Compound; Symmetry; System; Method; Remark; Result; lab value
Ge₂SbBiO₅; P3m1; -; SevenNet-0 (machine-learned potential); doubtful: it includes the strain energy of another functional's geometry; ΔHf -0.9 eV per atom; -
Sn₂Mg₂As₃; R3m; (101̄0) biaxial strain, ε = -3%; RPBE; -; near-Fermi-level density of states (DOS, window half-width ≈ 0.2 eV) 0.322 states/eV per atom; -
CdHgS2; R3m; +0.5% uniaxial strain along [11-20]; WC; without LO-TO splitting; top zone-centre optical mode 310 cm^-1; -
Cd5S3Se2; R-3m; -; WC; -; ΔHf -0.6 eV per atom; -
ZrCaO₂I₂; P4mm; pressure: 0.5 GPa; DFT-LDA; -; volume 21 Å³/atom; -
zincblende AgBr; -; -; DFT (PBEsol); -; theoretical direct gap Eg,dir 0.888 eV; AgBr (phase not stated): smallest direct gap = 4.44 eV (4.2 K, exciton peak plus binding energy, optical absorption)
rhombohedral TiBaO₃; R3m; (0001) biaxial strain, ε = -3%; DFT (PBEsol); -; electron effective mass m* 0.70 mₑ; unstrained TiBaO3 (P4mm): electron mass = 6.5 m_e
Ga2AlAsSb2; P3m1; +1.5% biaxial strain in the (0001) plane, other dimensions held; r2SCAN meta-GGA; -; "strain energy 5.247 meV per atom; mean biaxial stress (tension positive) 2.003 GPa"; -
WMo3S8; P-6m2; -1% biaxial strain in the (0001) plane; DFT (PBE); -; electron effective mass m* 0.54 mₑ; -
AuMnAs; P4/nmm; -; DFT-LDA; not the ground state; magnetic moment 0.0 μB/atom; -
W₃Ti₂NbN₆; P3m1; -; r2SCAN meta-GGA; -; near-Fermi-level density of states (DOS, window half-width ≈ 0.4 eV) 0.394 states/eV per atom; -
GaBiSe₂Te; R3m; -; PET-MAD-S 1.6 (machine-learned potential); doubtful: it includes the strain energy of another functional's geometry; ΔHf -0.4 eV per atom; -
β-Si₃N₄; -; uniaxially strained by +4.5% along [112̄0]; GFN1-xTB (tight binding); -; volume 12 Å³/atom; unstrained Si3N4 (P63/m): volume = 10.39 Å³/atom (150 K, diffraction)
Nb2CN; P4/mmm; -; DFT-LDA; -; "near-Fermi-level density of states (DOS, window half-width ≈ 0.2 eV) 0.449 states/eV per atom; mean magnitude of the group velocity on the Fermi surface 7.660 10⁵ m/s"; -
SiGe; Imm2; (100) in-plane biaxial strain of -2.25%, no out-of-plane cell relaxation; GFN1-xTB (tight binding); without LO-TO splitting; top zone-centre optical mode 451 cm^-1; Si0.5Ge0.5 (diamond-type random alloy, Fd-3m): highest zone-centre phonon = 490 cm⁻¹ (film, 300 K, Raman scattering)
Ti₃ZrSi₈; Amm2; uniaxial strain ∥ [010]: +1.6%, transverse dimensions constant; DFT (PBEsol); -; "near-Fermi-level density of states (DOS, window half-width ≈ 0.4 eV) 0.299 states/eV per atom; strain energy 3.007 meV per atom; axial stress under uniaxial loading (tensile positive) 4.205 GPa"; -